Simulation summary

Zr4AsO2S [P-6m2] by HSEsol → electronic density of states near the Fermi level (within about 0.2 eV) 0.546 states/eV per atom
Ga2GeSe [I-42d], at 4 GPa by DD-r²SCANH → computed lowest direct bandgap 1.540 eV
BCo3Ti [Pm-3m, No. 221] by HSE → lowest ω_opt(Γ) (< 0 if imaginary) 156.4 cm⁻¹
BiO8SbV2 [P2, No. 3] by r²SCAN+D3(BJ)-ATM → ΔHf -2.06 eV/atom
Mg2Cd5Te7 [R3m] by GGA-PBEsol → harmonic mean of the directional hole effective masses 0.228 mₑ, polycrystalline shear modulus in the Voigt-Reuss-Hill approximation 13.32 GPa, polycrystalline Young's modulus (Hill) 35.95 GPa, C11 61.63 GPa, C12 31.12 GPa
LuBiO4 [C2/c] by HSE → volumetric mass density 9.758 g/cm3, average nearest-neighbor distance ⟨dNN⟩ 2.059 Å, lattice parameter along the a axis 7.190 Å, length of lattice vector b 11.02 Å, c-axis length 5.187 Å, conventional-cell β 132.1 deg
HfPt3Sc2 [Immm, No. 71] by SOGGA11 → ΔHf -1.28 eV/atom
BBa2ClO3 [P-3m1, No. 164] by MACE-MPA-0 (machine-learned potential) → ΔHf -2.91 eV/atom
Cd3Hg2S8Zn3 [P3m1, No. 156] by HSE → lattice parameter along the a axis 4.036 Å, c-axis length 26.63 Å, volumetric mass density 5.264 g/cm3, average nearest-neighbor distance ⟨dNN⟩ 2.446 Å, distance from zinc to the closest atom in its first coordination shell 2.341 Å, d_max from Zn to its first coordination shell 2.436 Å
Ba2LaO6Ru [R-3, No. 148], -0.75% (0001) biaxial strain by HISS (remark: not the ground state) → lowest ω_opt(Γ) (< 0 if imaginary) -30.06 cm⁻¹
As2BaO8Zr [C2/m, No. 12] by HSE → ΔHf -2.33 eV/atom
CGe2N4 [Aea2, No. 41] by GGA-PBEsol (remark: without LO-TO splitting) → highest phonon wavenumber at q = 0 (without LO–TO splitting) 2233 cm⁻¹
CuNbO3 [C2/m], +2% biaxial strain in the (001) plane, other dimensions held by GGA-PBEsol → computed lowest direct bandgap 1.055 eV [expt.: unstrained CuNbO3 (C2/m): smallest direct gap 2.09 eV (powder, diffuse reflectance)]
CuHfSn [F-43m, No. 216] by vdW-DF3-opt1 → volume per atom 19.2 Å³/atom
Mg2P2Sr [P-3m1, No. 164], +2.4% strain applied along the [0001] axis by PET-MAD-S 1.6+D3(BJ) (machine-learned potential) → volume per atom 23.1 Å³/atom
In2NZr6 [Fm-3m, No. 225] by HISS → volume per atom 20.1 Å³/atom